Computed values

DFT-r2SCAN predicts that Ti2(PO4)3 [R-3c] has an rms atomic displacement of titanium per Cartesian direction at 298 K of 0.077 Å, an rms atomic displacement of phosphorus per Cartesian direction at 298 K of 0.076 Å and an rms atomic displacement of oxygen per Cartesian direction at 298 K of 0.116 Å.
HSE06 + SOC predicts that CaZnAs [C2/m, monoclinic] has an intrinsic S at T = 600 K (DOS scattering model) of -147 μV K⁻¹ and an intrinsic S at T = 900 K (DOS scattering model) of -17 μV K⁻¹.
r2SCAN + SOC gives positive charge carriers (holes) in ilmenite-type zinc metatitanate [R3̄, rhombohedral] a Seebeck coefficient at 300 K and a carrier concentration of 1e+18 cm⁻³ of 743 μV K⁻¹, a Seebeck coefficient at 300 K and a carrier concentration of 1e+19 cm⁻³ of 545 μV K⁻¹, a Seebeck coefficient at 300 K and a carrier concentration of 1e+20 cm⁻³ of 350 μV K⁻¹ and a Seebeck coefficient at 300 K and a carrier concentration of 1e+21 cm⁻³ of 172 μV K⁻¹.
HSE06 + SOC predicts that electrons in Sb3O4Cl [P2/c] has a Seebeck coefficient at 900 K and a carrier concentration of 1e+18 cm⁻³ of -743 μV K⁻¹, a Seebeck coefficient at 900 K and a carrier concentration of 1e+19 cm⁻³ of -545 μV K⁻¹, a Seebeck coefficient at 900 K and a carrier concentration of 1e+20 cm⁻³ of -348 μV K⁻¹ and a Seebeck coefficient at 900 K and a carrier concentration of 1e+21 cm⁻³ of -166 μV K⁻¹.
r2SCAN and r2SCAN+rVV10 gives Er(OH)₂Cl [P2₁/m, monoclinic] a clamped-ion dielectric permittivity ε(∞) of 3.32, a lattice contribution to the permittivity ε_latt of 6.03, a refractive index of 1.82, an optical anisotropy Δn of 0.067, a reflectance in the transparent region below the gap of 0.085 and an αel of 7.09 Å³ per formula unit.
DFT-r2SCAN gives CaZn₅ [P6/mmm, hexagonal] an rms atomic displacement of calcium per Cartesian direction at 0 K of 0.053 Å and an rms atomic displacement of zinc per Cartesian direction at 0 K of 0.048 Å.
DFT-r2SCAN gives shandite-type Ni3Sn2S2 [R-3m] a first-neighbor distance r(Ni–S) of 2.17 Å and a first-neighbor distance r(Ni–Sn) of 2.69 Å.
DFT-r2SCAN gives Na₄ScSbO₆ [C2, monoclinic] an rms vibrational amplitude of Na in the a direction at 298 K of 0.109 Å, a √⟨u_b²⟩ of Na at 298 K of 0.098 Å, an rms displacement of Na along c at 298 K of 0.103 Å, an rms vibrational amplitude of Sc in the a direction at 298 K of 0.063 Å, a √⟨u_b²⟩ of Sc at 298 K of 0.063 Å and an rms displacement of Sc along c at 298 K of 0.074 Å.
DFT-r2SCAN gives potassium fluorozirconate [C2/c, monoclinic] a static dielectric constant κ of 8.1.
r2SCAN+rVV10 gives TiSnO3 [P21/m] a calculated Eg^dir of 2.40 eV and a calculated Eg^SOC of 2.22 eV. Measurements on TiSnO3 (R-3) find a band gap of 1.82 eV (powder, diffuse reflectance).
r2SCAN+U and HSE06 gives Sr3LaMnCrO8 [Amm2] a wavenumber of the most intense infrared band of 368 cm⁻¹, an IIR of the strongest band of 2909 km/mol, a sum of infrared (IR) band intensities of 14144 km/mol and a frequency of the highest polar LO mode of 790 cm⁻¹.
DFT-HSE06 gives P2TeSe6 [R3] a clamped-ion dielectric permittivity ε(∞) of 9.82, a refractive index of 3.13, an optical anisotropy Δn of 0.772, a reflectance in the transparent region below the gap of 0.267 and an αel of 43.0 Å³ per formula unit.
r2SCAN+rVV10 predicts that Sr₄AsPBr₂ [P2/m, monoclinic] (600 K) has a phononic part of the thermal conductivity of 0.95 W/m-K, a lattice thermal conductivity κl in the absence of isotopic disorder of 0.95 W/m-K, a lattice contribution to the thermal conductivity with 100 nm grains of 0.84 W/m-K, a lattice heat diffusivity of 0.74 mm²/s, a constant-volume heat capacity of 1.29 MJ/(m³ K) and an anharmonic phonon line width in % of frequency (heat-capacity-weighted average) of 5.0.
r2SCAN+U predicts that FeVF₆ [R3̄, rhombohedral] (300 K) has a phonon thermal conductivity in the a direction inside one 100 nm grain of 5.5 W/m-K, a b-axis lattice thermal conductivity of a single 100 nm grain of 5.5 W/m-K and a single-grain lattice thermal conductivity κl (c axis, 100 nm grain) of 7.5 W/m-K.
HSE06 + SOC gives positive charge carriers (holes) in Ba₃Te₂S [P3̄m1, trigonal] a Seebeck coefficient at 300 K and a carrier concentration of 1e+18 cm⁻³ of 414 μV K⁻¹, a Seebeck coefficient at 300 K and a carrier concentration of 1e+19 cm⁻³ of 226 μV K⁻¹, a Seebeck coefficient at 300 K and a carrier concentration of 1e+20 cm⁻³ of 91 μV K⁻¹ and a Seebeck coefficient at 300 K and a carrier concentration of 1e+21 cm⁻³ of 36 μV K⁻¹.
DFT-HSE06 gives rhombohedral LaOF [R-3m] a clamped-ion dielectric permittivity ε(∞) of 3.22, a refractive index of 1.80, an optical anisotropy Δn of 0.064, a reflectance in the transparent region below the gap of 0.081 and an αel of 4.86 Å³ per formula unit.